First-principles data

* tetragonal Na$_{2}$CaOF$_{2}$ in #123: PET-MAD-S 1.6+D3(BJ) (machine-learned potential) volume 16.1 A^3/atom
* Li2Ca4ZnCd in R-3m: PBE+D3 formation energy from the elements -0.19 eV atom⁻¹
* trigonal CdHgSTe in #156, +1.6% biaxial strain in the (0001) plane, other dimensions held: PET-OMat-S+D3(BJ) (machine-learned potential) strain energy per atom 4.612 meV atom⁻¹, average of the two in-plane principal stresses (tension taken as positive) 1.458 GPa
* rhombohedral rubidium bismuth oxide (RbBiO$_{2}$) in #166: MACE-MPA-0 (machine-learned potential) bulk elastic modulus 65 GPa
* zinc-blende GaP: PET-OMat-S (machine-learned potential) formation energy from the elements -0.42 eV atom⁻¹; vs experiment: formation enthalpy = -24.8 kcal/mol (sphalerite, 298 K, from cell with red phosphorus, emf)
* hexagonal TiSiC$_{2}$ in #186: PBE0 calculated min. direct gap 2.584 eV
* orthorhombic LaFeIn$_{2}$ intermetallic in #65: revPBE formation energy from the elements -0.14 eV atom⁻¹
* BaPdNiAs2 in I-4m2, -1% biaxial strain in the (110) plane: DFT (PBEsol) volume 20.3 A^3/atom
* orthorhombic sodium cobalt chloride (NaCoCl$_{3}$) in #63, +1.6% biaxial strain in the (001) plane: DFT (PBE) largest local magnetic moment (spin contribution) 2.520 μB, average of the two in-plane principal stresses (tension taken as positive) 1.140 GPa
* Cu3TaTe4 in P-43m: PET-OMAD-S (machine-learned potential) (remark: without LO-TO splitting) highest phonon wavenumber at q = 0 (without LO–TO splitting) 220 cm⁻¹
* rhombohedral HgZnSSe in #160: PET-MAD-S 1.6 (machine-learned potential) volume 24.4 A^3/atom
* orthorhombic silver copper oxide (AgCuO) in #67, +1.2% uniaxial strain along [001]: DFT (PBE) strain energy per atom -0.119 meV atom⁻¹
* trigonal ordered InSe$_{0.75}$S$_{0.25}$ in #156: PET-OMat-S+D3(BJ) (machine-learned potential) (remark: without LO-TO splitting) highest phonon wavenumber at q = 0 (without LO–TO splitting) 256 cm⁻¹
* rhombohedral ordered Na$_{0.8}$Li$_{0.2}$F in #166: SevenNet-0 (machine-learned potential) volume 12.0 A^3/atom
* hexagonal WMoS$_{2}$Se$_{2}$ in #187: PET-MAD-S 1.6+D3(BJ) (machine-learned potential) shear modulus (VRH average) 44.11 GPa, Young's modulus (Voigt–Reuss–Hill average) 106.3 GPa, elastic constant C$_{11}$ 221.2 GPa, elastic constant C$_{12}$ 61.03 GPa, elastic constant C$_{13}$ 12.05 GPa, elastic constant C$_{33}$ 57.29 GPa
* monoclinic TaNb$_{3}$As$_{2}$Sb$_{2}$ in #8: PET-OMat-S (machine-learned potential) formation energy from the elements -0.35 eV atom⁻¹
* rhombohedral vanadium cobalt nickel silicide (VCoNiSi$_{3}$) in #160: PET-OMat-S (machine-learned potential) elastic constant C$_{44}$ 64.55 GPa, VRH Poisson's ratio 0.312, longitudinal sound velocity v$_{l}$ (polycrystalline) 6.898 km/s, S-wave velocity of the polycrystalline material 3.606 km/s, elastic Debye temperature θ$_{D}$ 508.1 K
* orthorhombic Nb$_{2}$Ru$_{4}$CuAl$_{3}$ intermetallic in #38, -1.6% biaxial strain in the (010) plane: PET-MAD-S 1.6 (machine-learned potential) strain energy per atom 7.368 meV atom⁻¹, average of the two in-plane principal stresses (tension taken as positive) -5.354 GPa
* WMo2N3 in P63/mmc, -1.6% biaxial strain in the (0001) plane: DFT (PBEsol) cell parameter a 2.788 Å, c-axis length 17.19 Å, crystal density 11.99 g/cc, mean nearest-neighbor separation 2.149 Å, min. W–1NN distance 2.152 Å, longest W bond length in the first coordination shell 2.152 Å
* zirconium sulfide (ZrS$_{2}$), freestanding sheet, +3% biaxial strain in its plane: DFT (PBE) electron affinity χ 5.87 eV
* trigonal ordered Mg$_{0.5}$Zn$_{0.5}$Se in #156: PBEsol+U (remark: without LO-TO splitting) highest phonon wavenumber at q = 0 (without LO–TO splitting) 291 cm⁻¹
* hexagonal BN, -1.6% uniaxial strain along [0001]: rev-vdW-DF2 volume 8.8 A^3/atom; vs experiment: unstrained BN (P63/mmc): volume = 9.04 Å³/atom (diffraction)
* ZnCdGa4Se8 in C2: PET-MAD-S 1.6 (machine-learned potential) shear modulus (VRH average) 23.54 GPa, Young's modulus (Voigt–Reuss–Hill average) 58.88 GPa, VRH Poisson's ratio 0.251, longitudinal sound velocity v$_{l}$ (polycrystalline) 3.716 km/s, S-wave velocity of the polycrystalline material 2.143 km/s, elastic Debye temperature θ$_{D}$ 241.7 K
* monoclinic yttrium scandium indium nitride (YSc$_{4}$In$_{3}$N$_{8}$) in #6: MACE-MPA-0 (machine-learned potential) (remark: without LO-TO splitting) highest phonon wavenumber at q = 0 (without LO–TO splitting) 588 cm⁻¹